Simulation summary

Calculations on AlB$_{2}$N$_{3}$ [Cm] with LDA yield a volume of 8.7 Å³/atom. With PET-OMat-S (machine-learned potential), we obtain for CuMn$_{4}$AlSe$_{8}$ [F$\bar{4}$3m] a bulk modulus of 66 GPa. Calculations on PdNi$_{2}$ [P$\bar{3}$m1] (under uniaxial strain of -1% in the [0001] direction) with GGA-PBEsol yield a mean transverse strain of 0.271 %. With GGA-PBEsol, we obtain for CoAuNi$_{2}$Si$_{4}$ [Pm] (-1% biaxial strain parallel to (001)) a longest distance from Au to its first shell of neighbours of 2.778 Å and a strain normal to the (001) plane of 1.119 %. Calculations on α-MgSO$_{4}$ (under uniaxial strain of -1.5% in the [010] direction) with r²SCAN yield a lattice constant a of 5.186 Å, a lattice constant b of 7.757 Å, a lattice constant c of 6.445 Å, a density of 3.084 g/cm³, a mean distance to the nearest neighbour of 1.555 Å and a shortest distance from Mg to its first shell of neighbours of 1.992 Å. As measured, MgSO4 (Cmcm) has a = 5.169, b = 7.868, c = 6.467 Å (4 K, diffraction, on the paper's own axes). As measured, unstrained MgSO4 (Cmcm) has a density of 2.93 g/cm³. Calculations on Mg3ZnO4 [R-3m] (at 9 GPa) with GGA-PBEsol yield a change in volume of -4.733 %. Calculations on Nb2W3C2N3 [Pm] (+1% biaxial strain in the (010) plane) with LDA yield a longest distance from N to its first shell of neighbours of 2.219 Å and a strain normal to the (010) plane of -0.418 %. Calculations on ZnCdGa4O8 [F-43m] (-3% biaxial strain in the (001) plane) with SevenNet-l3i5 (machine-learned potential) yield a volume of 11.2 Å³/atom. Calculations on Os [P63/mmc] (at 7.5 GPa) with GGA-PBEsol yield a lattice constant a of 2.714 Å, a lattice constant c of 4.290 Å, a density of 23.09 g/cm³, a mean distance to the nearest neighbour of 2.656 Å, a shortest distance from Os to its first shell of neighbours of 2.656 Å and a longest distance from Os to its first shell of neighbours of 2.714 Å. When Os (P63/mmc) at ambient pressure is measured, the density is 22570 kg/m³, or 22.57 g/cm³ (at STP). When Os (hcp, P63/mmc) at ambient pressure is measured, a = 2.734, c = 4.32 Å. With GGA-PBE, we obtain for Cr2NiP [I-4] a lattice constant a of 9.040 Å and a lattice constant c of 4.425 Å. Calculations on Cd₈SSeTe₆ [Pmm2] ((100) biaxial strain, ε = -1%) with PET-OMAD-S (machine-learned potential) yield a volume of 31.8 Å³/atom. Calculations on LaSc$_{2}$BiO$_{6}$ [R3] with r²SCAN+D3(BJ)-ATM yield an electron effective mass of 0.67 m_e. With GGA-PBEsol, we obtain for BaMgMoWO$_{8}$ [I$\bar{4}$] a density of 5.746 g/cm³, a mean distance to the nearest neighbour of 1.896 Å, a lattice constant a of 5.374 Å, a lattice constant c of 11.40 Å and a mean distance from the Mg site to its 8 nearest neighbours of 2.423 Å. With HSEsol, we obtain for a nanosheet of CrCl$_{3}$ a magnetic moment of 0.75 μB/atom. Calculations on In2GaAl3N6 [P31m] with HSE06@PBE yield a theoretical band gap of 2.54 eV. Calculations on In2Ge2O7 [Fd-3m] with GGA-PBE yield a theoretical band gap of 1.06 eV. In the lab, In2Ge2O7 (C2/m) shows a band gap of 4.43 eV.